First-principles data

compound  space group  case  theory  remark  result  expt.
CrBi4Te7  C2/m  biaxially strained by -1.6% in the (010) plane  r2SCAN meta-GGA  -  magnetic moment 0.33 μB/atom  -
Zr2TiS3Se3  R3  +0.5% uniaxial strain along [11-20]  DFT-LDA  doubtful: the gap is so narrow that the bands may be crossed or inverted  calculated bandgap 0.14 eV  -
lanthanum niobate  I41/amd  keeping the LuNbO4 lattice  HSE06 hybrid DFT  -  calculated lowest direct bandgap 6.065 eV  LaNbO4 (C2/c): optical gap = 4.35 eV (from a fit that allows for excitons, at an unstated temperature, by diffuse reflectance, on a powder)
Lu3O  R-3c  -  MACE-MPA-0 (machine-learned potential)  without LO-TO splitting  maximum zone-center phonon frequency (no LO-TO splitting) 260 1/cm  -